Simulation summary

When Ti₃N₂O₃ (Cmc2₁, #36) (ε_biax = +2.4% in the (001) plane) is calculated with DFT (PBE), the a is 3.847 Å, the cell length b is 10.16 Å, the lattice parameter c is 9.876 Å, the mass density is 3.780 g/cm3, the mean nearest-neighbor separation is 1.944 Å and the min. O–1NN distance is 1.947 Å.

When PbSnO₂ (P4/nmm, #129) (ε_biax = +0.8% in the (001) plane) is calculated with PBE+D3(BJ), the a is 3.963 Å, the lattice parameter c is 9.750 Å, the mass density is 7.762 g/cm3, the mean nearest-neighbor separation is 2.301 Å, the min. Pb–1NN distance is 2.325 Å and the distance from Pb to its farthest first-shell neighbor is 2.325 Å.

We ran DFT (PBE) on TiMoN₂ (P6̄m2, #187) and found that its a is 2.868 Å, its lattice parameter c is 5.582 Å, its mass density is 7.173 g/cm3, its mean nearest-neighbor separation is 2.156 Å, its min. Mo–1NN distance is 2.146 Å and its distance from Mo to its farthest first-shell neighbor is 2.146 Å.

When BaAlSiH (P3m1, #156) (ε_biax = -0.5% in the (0001) plane) is calculated with DFT (PBE), the a is 4.307 Å, the lattice parameter c is 5.232 Å, the mass density is 3.821 g/cm3, the mean nearest-neighbor separation is 2.146 Å, the min. Si–1NN distance is 2.521 Å and the distance from Si to its farthest first-shell neighbor is 2.521 Å. In the lab, unstrained BaAlSiH (P3m1) shows a = 4.309 Å (powder).

We ran DFT (PBE) on Ba2ZrTiO6 (Fm-3m) and found that its a is 8.242 Å, its mass density is 6.048 g/cm3, its mean nearest-neighbor separation is 2.197 Å, its min. O–1NN distance is 2.003 Å and its distance from O to its farthest first-shell neighbor is 2.118 Å.

When alpha-quartz-type boron phosphate is calculated with DFT (PBEsol), the a is 4.493 Å, the lattice parameter c is 9.972 Å, the mass density is 3.022 g/cm3 and the mean nearest-neighbor separation is 1.476 Å. When it is measured, a = 4.47, c = 9.93 Å (low-quartz, prepared under high pressure) and the density is 3.069 g/cm³ (high-pressure trigonal, quartz form, X-ray density).

We ran DFT (PBE) on Mg₅ZnO₆ (C2/m, #12) (ε_biax = +1% in the (001) plane) and found that its a is 13.26 Å, its cell length b is 3.047 Å, its lattice parameter c is 6.003 Å, its mass density is 3.981 g/cm3, its mean nearest-neighbor separation is 2.133 Å and its min. Zn–1NN distance is 2.164 Å.

We ran DFT (PBEsol) on Ru₂NiAl₃ (Cmmm, #65) (ε_biax = +0.75% in the (001) plane) and found that its a is 4.130 Å, its cell length b is 12.43 Å, its lattice parameter c is 3.002 Å, its mass density is 7.366 g/cm3, its mean nearest-neighbor separation is 2.527 Å and its min. Ru–1NN distance is 2.501 Å.

When Bi₂SeTe₂ (R3̄m, #166) is calculated with PBE+D3(BJ), the a is 4.299 Å, the lattice parameter c is 29.72 Å, the mass density is 7.879 g/cm3 and the mean nearest-neighbor separation is 3.058 Å. When it is measured, a = 4.284, c = 29.669 Å (X-ray diffraction) and the density is 8.08 g/cm³ (kawazulite, calculated from X-ray cell).

We ran DFT (PBEsol) on stage-1 LiC₆ (ε_biax = -1.5% in the (0001) plane) and found that its a is 4.245 Å, its lattice parameter c is 3.662 Å, its mass density is 2.296 g/cm3, its mean nearest-neighbor separation is 1.541 Å, its min. Li–1NN distance is 2.315 Å and its distance from Li to its farthest first-shell neighbor is 2.315 Å. When unstrained LiC6 (first-stage graphite intercalation compound, P6/mmm) is measured, a = 4.305, c = 3.706 Å.

When WAu (Pm3̄m, #221) is calculated with DFT (PBE), the a is 3.236 Å, the mass density is 18.65 g/cm3 and the mean nearest-neighbor separation is 2.803 Å.

When strontium lanthanum aluminate (I4mm, #107) is calculated with DFT (r2SCAN), the a is 3.766 Å, the lattice parameter c is 12.51 Å, the mass density is 5.945 g/cm3 and the mean nearest-neighbor separation is 2.088 Å. As measured, SrLaAlO4 (tetragonal, I4/mmm) has a density of 5.93 g/cm³.